Within DFT (LDA), ordered Hg0.5Mg0.5Se0.25S0.25Te0.5 (Pmm2) is found to have a ΔEf of -0.6 eV atom⁻¹.

ReSTe (P-6m2) (external pressure of 4 GPa) was studied in PBE+D3(BJ) (remark: doubtful), where its highest spin magnetic moment among all atomic sites equals 0.472 μ_B.

CoAl2Cu (P-6m2) was studied in DFT-PBEsol, where its average DOS within approximately ±0.2 eV of the Fermi level equals 0.681 states/eV per atom, its Fermi velocity averaged over the Fermi surface equals 3.668 10⁵ m/s and its highest spin magnetic moment among all atomic sites equals 0.000 μ_B.

Within PET-OMat-S (machine-learned potential), Ti2CrB2 (P4/mbm) (remark: without LO-TO splitting) is found to have an ω_max(Γ) of 717 cm-1.

Within PBE0@PBE, Zn3WN4 (Pmn21) (-2.4% biaxial strain in the (100) plane) is found to have a calculated band gap of 4.8 eV. As measured, unstrained Zn3WN4 (Pmn21) has a band gap of 4.0 eV (powder, diffuse reflectance).

Zr2CoCu (Pm) was studied in DFT-PBE (remark: doubtful: it includes the strain energy of another functional's geometry), where its ΔEf equals -0.2 eV atom⁻¹.

Within TPSS, zincblende AlAs (F-43m) is found to have a modulus of rigidity (Hill average) of 40.89 GPa, a polycrystalline Young's modulus (Hill) of 102.8 GPa, an elastic tensor component C11 of 107.5 GPa, an elastic tensor component C12 of 52.15 GPa and an elastic tensor component C44 of 53.12 GPa. When it is measured, the shear modulus is 42.4 GPa, the Young's modulus is 116 GPa, the C11 is 119.3 GPa (zinc blende, 300 K), the C12 is 57.2 GPa (zinc blende, 300 K) and the C44 is 59.5 GPa (zinc blende, 300 K).

Within rev-vdW-DF2, ordered W0.25Mo0.75Se0.5Te1.5 (P3m1) (-3% [1-100] uniaxial strain) (remark: doubtful) is found to have a harmonic average of the effective mass of holes over crystal directions of 0.709 m0.

Within AM05, ZrV5CN5 (P3m1) (+2% isotropic strain within the (0001) plane) is found to have an average DOS within approximately ±0.4 eV of the Fermi level of 0.503 states/eV per atom.

ordered Sn1.5Ge1.5As4 (R3) (-1% [0001] uniaxial strain) was studied in DFT-r2SCAN, where its energy relative to the unstrained structure equals 0.723 meV per atom and its uniaxial stress (+ tensile, − compressive) equals -0.895 GPa.

Within PBE+D3, Li2H (P-3m1) is found to have an average DOS within approximately ±0.2 eV of the Fermi level of 0.179 states/eV per atom and a Fermi velocity averaged over the Fermi surface of 6.766 10⁵ m/s.

La2RuCuSb4 (P-4m2) (+1% isotropic strain within the (100) plane) was studied in MACE-MPA-0 (machine-learned potential), where its mean atomic volume equals 26 Å³/atom.